Calculated properties

crystal	symmetry	system	method	remark	result	experiment
CoNi2TeO6	R3	-	DFT-PBE	-	V/N 10.8 Å^3/atom	-
ordered In$_{0.125}$Ga$_{0.875}$Se	P3m1, #156	-4.5% biaxial (0001) strain at constant perpendicular cell length	PBE+D3(BJ)	-	average distance from each atom to its closest neighbor 2.450 Å; distance from selenium to the closest atom in its first coordination shell 2.433 Å; distance from Se to its farthest first-shell neighbor 2.581 Å	-
ordered Zr$_{0.75}$Hf$_{0.25}$O$_{2}$	Amm2, #38	-	DFT (LDA)	doubtful	m$_{h}$* (harmonic average over directions) 1.148 m₀	-
rock-salt europium(II) oxide	-	+0.5% uniaxial strain parallel to [111]	LAK	-	V/N 16.8 Å^3/atom	unstrained EuO (Fm-3m): volume 17.01 Å³/atom (diffraction)
Ga2PSb	R3m	-2% biaxial strain in the (0001) plane	DFT-r2SCAN	-	ε$_{⊥}$ (normal to the (0001) plane) 0.888 %	-
PbSnSeTe	P4/mmm, #123	-3% biaxial (001) strain at constant perpendicular cell length	revTPSS	-	elastic strain energy 25.41 meV/atom; mean in-plane normal stress in the tension-positive convention -4.833 GPa	-
Na3Fe3PtO8	R-3m	on the lattice of Na3Fe3NiO8	DFT-PBE	-	maximum local spin moment 3.898 μ_B	-
SrHfH$_{6}$	R$\bar{3}$m, #166	-	AM05	-	density of states N(E) averaged over approximately E$_{F}$ ± 0.2 eV 0.058 states/eV per atom	-
HfPtS$_{4}$	P2/m, #10	-	DFT (LDA)	-	lowest optical phonon frequency at Γ (imaginary shown as negative) -98.36 cm⁻¹	-
LaYLu$_{2}$O$_{6}$	P4/mmm, #123	-	RPBE	-	ΔH$_{f}$ -2.89 eV per atom	-
GaAl$_{2}$N$_{3}$	Cm, #8	+1.5% (010) biaxial strain	DFT (LDA)	-	m$_{h}$* (harmonic average over directions) 0.700 m₀	-
Li$_{3}$NbS$_{4}$	P$\bar{4}$3m, #215	+2.25% (001) biaxial strain	DFT-PBEsol	without LO-TO splitting	maximum zone-center phonon frequency (no LO-TO splitting) 479 cm⁻¹	-
IGZO (InGaZnO$_{4}$)	R3m, #160	-	PET-OMat-S+D3(BJ) (machine-learned potential)	-	V/N 12.0 Å^3/atom	-
YTaO4	P-4m2	-	PET-OMat-S (machine-learned potential)	-	V/N 11.7 Å^3/atom	YTaO4 (P2/c): volume 12.22 Å³/atom (diffraction)
rhombohedral potassium niobium oxide	R3m, #160	-	PET-OMAD-S (machine-learned potential)	-	polycrystalline shear modulus in the Voigt-Reuss-Hill approximation 43.76 GPa; E$_{VRH}$ 117.3 GPa; VRH Poisson's ratio 0.341; polycrystalline longitudinal elastic wave velocity v$_{l}$ 6.244 km/s; polycrystalline transverse sound velocity 3.069 km/s; Θ$_{D}$ (elastic) 437.9 K	-
selenium monosulfide (SeS)	P1, #1	P1 ordered phase, 33% dissimilar pairs	PBE+D3(BJ)	-	ρ 3.884 g/cm^3; average distance from each atom to its closest neighbor 2.206 Å; cell length b 6.316 Å; cell parameter along the c axis 6.316 Å	SeS (phase not stated): density 3.2 g/cm³